Computed values

Nb3Ta4C7 (space group R-3m), Ge-on-C substitution (site 2 of 4), 14.3% Ge doping
functional: rMS-RPBEl
DOS within ~0.4 eV of EF: 0.404 states/eV per atom

V2BeO6 (space group C2), neutral interstitial vanadium, cell size N_atoms = 36
functional: PBE0
remark: doubtful: differences from other cells or methods may come from unequal k-meshes, smearings or other settings
maximum spin magnetic moment on a single atom: 0.856 Bohr magnetons

B-Ta2O5 (space group C2/c), (001) surface, 10.7 Å film
functional: HSEsol
theoretical Eg^dir: 4.371 eV
observed: bulk Ta2O5 (Amm2): band gap = 4.0 eV (powder, diffuse reflectance)

Na2KP, (110) film, thickness t ≈ 8 Å (ordered-cell indices), Li substitution at the outermost Na sites
functional: PBEsol+D3(BJ)
ionization energy: 3.23 eV

ScSi2TaO8 (space group I-4)
functional: hybrid DFT (HSE06)
unit-cell parameter a: 4.652 Å
unit-cell edge length c: 10.32 Å

RhRuZr4 (space group P4/mmm)
functional: rMS-RPBEl
remark: doubtful: it includes the strain energy of another functional's geometry
E_form: -0.51 eV/atom

nickel aluminate spinel, Sn-on-Al substitution, 1 in every 16 substituted
functional: DFT (LDA)
DOS within ~0.4 eV of EF: 0.464 states/eV per atom
spin polarisation of the electronic states near the Fermi level: -99.64 %
total spin magnetic moment of the cell: 15 Bohr magnetons
maximum spin magnetic moment on a single atom: 1.545 Bohr magnetons

ThCs2H2S4 (space group P-1), (110) surface, 6.5 Å thick film
functional: HSE12s
theoretical Eg^dir: 3.450 eV

Ni5Co (space group P2/m), (001) surface, 6.0 Å thick film
functional: PBEsol+SOC
net magnetization: 0.83 Bohr magnetons per atom

Al2CuCo (space group Cmme)
functional: DFT (r2SCAN)
DOS within ~0.4 eV of EF: 0.148 states/eV per atom
Hill shear modulus: 98.23 GPa
polycrystalline Young's modulus (Hill): 245.6 GPa
Hill-averaged Poisson ratio: 0.250
longitudinal wave speed cL in a polycrystal: 6.991 km s⁻¹
polycrystalline transverse sound velocity: 4.035 km s⁻¹

Ta4Nb4CN3 (space group P3m1), neutral N interstitial, 48-atom cell
functional: DFT (r2SCAN)
DOS within ~0.4 eV of EF: 0.415 states/eV per atom

ZnCo2Ge (space group P4/mmm)
functional: DFT (r2SCAN)
E_form: 0.02 eV/atom

In3SbSe2 (space group I4/mmm), neutral Sb vacancy, 30-atom cell
functional: DFT-PBEsol
DOS within ~0.4 eV of EF: 0.305 states/eV per atom

Ca4IrO6 (space group R-3c), Zr substituting for Ca (6-fold site), 1 in 16
functional: DFT (LDA)
remark: doubtful: it includes the strain energy of another functional's geometry
energy of substitution: -2.28 eV

Ir2Ti3Si3 (space group Cmcm), neutral Si vacancy defect (next to 2 Ir and 7 Ti), relative to the pure elements, supercell of 48 atoms
functional: BEEF-vdW
remark: doubtful: it includes the strain energy of another functional's geometry
formation energy: 3.73 eV

Bi2In6Co (space group P-62m)
functional: hybrid DFT (HSE06)
theoretical VBM–CBM gap: 0.00 eV

Pt8Ge (space group I4/mmm), (100) surface, 8.3 Å thick film
functional: DFT-PBEsol
E_surf: 1.94 J/m^2

TaW2Mo (space group Immm), (010) surface, 6.7 Å film
functional: DFT (LDA)
workfunction: 4.71 eV

TiWO4, (110) film, film thickness ca. 7 Å, Miller indices {100} in the underlying tetragonal lattice, Se substitution at the outermost O positions
functional: PBEsol+DMFT
theoretical VBM–CBM gap: 0.00 eV

RhHfAs (space group Pnma), (001) surface, 11.3 Å thick film
functional: PET-OMAD-S (machine-learned potential)
E_surf: 2.06 J/m^2

GaAgSc2 (space group Fm-3m)
functional: TM
DOS within ~0.4 eV of EF: 0.782 states/eV per atom

uranium sesquinitride (space group P-3m1), (0001) surface, 5.7 Å thick film
functional: hybrid DFT (HSE06)
net magnetization: 0.60 Bohr magnetons per atom

ZrS2I2 (space group P-1), sheet, layer count 3
functional: rVV10
cleavage energy Ecl: 0.29 J/m^2

Ti3GaCN (space group P-3m1), Sn substituting for Ga, 1 in 8
functional: DFT (r2SCAN)
DOS within ~0.4 eV of EF: 0.392 states/eV per atom

Au2Nb (space group P6/mmm), (10-10) surface, 16.0 Å thick film
functional: DFT (LDA)
remark: doubtful: it includes the strain energy of another functional's geometry
E_surf: 2.40 J/m^2

Pt3Sn4 (space group C2/m), (001) surface, 5.4 Å film
functional: DFT-PBEsol
workfunction: 4.54 eV

Pd7YSi2 (space group I4/mmm)
functional: r2SCAN+D3(BJ)-ATM
DOS within ~0.4 eV of EF: 0.287 states/eV per atom

Cd5S3Te2 (space group R3m), (11-20) surface, 6.4 Å film
functional: r2SCAN+SOC
remark: doubtful: it includes the strain energy of another functional's geometry
E_surf: 0.33 J/m^2

Ta2Nb4CN5 (space group C2/m), (100) surface, 5.6 Å film
functional: MS-B86bl
remark: doubtful: it includes the strain energy of another functional's geometry
E_surf: 2.32 J/m^2

TiGe (space group Cmcm)
functional: r2SCAN+SOC
DOS within ~0.2 eV of EF: 0.477 states/eV per atom
⟨vF⟩: 2.836 10⁵ m/s

Mo2PtAl9 (space group R3), Zn substituting for Al (site 3 of 5), 1 in 36
functional: r2SCAN+SOC
DOS within ~0.4 eV of EF: 0.384 states/eV per atom

SnPdSr (space group P-62m)
functional: hybrid DFT (HSE06)
DOS within ~0.4 eV of EF: 0.370 states/eV per atom